Computed values

Calculations on the (111) surface of Y4Zr3O12 in P-1 with r²SCAN yield a surface energy γ of 0.99 J m-2.
With r²SCAN+rVV10, we obtain for HgZn2Te3 in Cc a ρ of 6.57 g/cm³, a ΔE vs. competing phases of 4 meV atom⁻¹ and an E_coh per atom of 2.34 eV/atom.
Calculations on Li2CaSiSe4 in I-42m with derived from diffusion Monte Carlo on cohesion (with LDA's fixed nodes) and from the RPA on formation and cohesion (on r²SCAN's orbitals) yield a RPA underestimation of the cohesive energy of 0.25 eV/atom.
With r²SCAN+U, we obtain for CsCo3O6 in C2/m a maximum atomic magnetic moment μ_max of 1.05 μB, a μ_0M of 0.00 T and an energy of the lowest non-ferromagnetic order relative to the ferromagnetic state of -19 meV per magnetic atom.
With r²SCAN+U, we obtain for cubic double perovskite Sr2CrSbO6 a magnetic moment per atom of 0.00 μ_B/atom.
Calculations on Sr2Ge2Se5 in P21/c with G₀W₀@HSE06 yield a min. E_g^dir (G0W0, HSE06 start) of 2.69 eV and a difference between the lowest direct and fundamental band gaps (E_dir − E_g) from G₀W₀ on top of HSE06 of 0.00 eV.
Calculations on ilmenite-type zinc metatitanate in R-3 with the RPA on formation and cohesion (on r²SCAN's orbitals) yield a RPA atomization energy per atom of 5.23 eV/atom.
Calculations on FeVTe3 in P21/m with r²SCAN+rVV10 yield a stabilization energy of the most stable spin configuration found, collinear or not, relative to the trial's own configuration of 0.0 meV per magnetic atom, a non-collinear energy gain ΔE at fixed cell and atomic positions of 0.0 meV per magnetic atom, a stabilisation energy of non-collinear magnetic order with respect to the lowest-energy collinear order of 0.0 meV per magnetic atom, an energy gain of noncoplanar order over the lowest coplanar or collinear state of 0.0 meV per magnetic atom, a net magnetization μ₀M with unconstrained spin directions of 0.00 T and a net magnetic moment per magnetic atom with unconstrained spin directions of 0.00 μB.
With r²SCAN, we obtain for Au2ZnGa2 in P63/mmc a magnetic moment per atom of 0.00 μ_B/atom.
With PBEsol+DMFT at 600 K with a fixed double counting, we obtain for NbPtGe in Pnma a relative DMFT spectral weight of the magnetic ions at the poorer gap edge (taken as 0 for no gap or a gap set by a wide band) of 0.00 %.
With PBEsol+DMFT at 600 K, we obtain for Mg5Ta3N8 in R-3m a relative DMFT spectral weight of the magnetic ions at the poorer gap edge (taken as 0 for no gap or a gap set by a wide band) of 0.00 %.
With r²SCAN, we obtain for the (116) surface of Mn3Al5 in I4/mmm a surface energy γ of 1.49 J m-2.
With r²SCAN, we obtain for Mg2AlCr3S8 in R-3m a theoretical VBM–CBM gap of 2.14 eV.
With DD-r²SCANH with spin-orbit coupling, we obtain for KCu2NbS4 in Ama2 a theoretical VBM–CBM gap of 3.31 eV.
With r²SCAN+rVV10, we obtain for BaInAlTe4 in P4/nbm a mean atomic volume of 37.1 A^3/atom.
Calculations on Mn4Fe2Ga3 in I4/mmm with r²SCAN yield a maximum atomic magnetic moment μ_max of 3.61 μB, a μ_0M of 0.44 T, a spin polarization ratio at the Fermi energy (absolute value) of 11 % and an energy of the lowest non-ferromagnetic order relative to the ferromagnetic state of -6.9 meV per magnetic atom.
Calculations on the (221) surface of CaLa3H8 in Pm-3m with r²SCAN yield a surface energy γ of 0.74 J m-2.
Calculations on Pd3S8 in R-3 with r²SCAN yield a rigidity modulus of 21 GPa and a Young modulus of 58 GPa.
With the RPA on the spins' coupling (on r²SCAN+U's orbitals), we obtain for SrNi2(AsO4)2 in R-3 (remark: too small to rank the orders) a RPA energy difference ΔE = E(AFM) − E(FM) of -3 meV per magnetic atom.
With diffusion Monte Carlo on cohesion (with LDA's fixed nodes), we obtain for Ba3Sr4O7 in R-3m a DMC cohesive energy of 5.12 eV/atom.
In experiments on Co2FeSn (Fm-3m), the saturation moment per atom is 1.295 μB (film, 5 K, magnetometry). With r²SCAN, we obtain for Heusler Co2FeSn a maximum atomic magnetic moment μ_max of 3.19 μB, a μ_0M of 1.32 T, a spin polarization ratio at the Fermi energy (absolute value) of 100 % and an energy of the lowest non-ferromagnetic order relative to the ferromagnetic state of 152.5 meV per magnetic atom.
Calculations on Ba2CuO2Cl in R-3m with r²SCAN+rVV10 yield a formation energy of -2.38 eV/atom.
With r²SCAN, we obtain for KScP2O7 (potassium scandium diphosphate) in P21/c a ρ of 2.74 g/cm³, a ΔE vs. competing phases of -34 meV atom⁻¹ and an E_coh per atom of 5.74 eV/atom.
Calculations on Y6Ir5 in Immm with r²SCAN yield a formation energy of -0.85 eV/atom.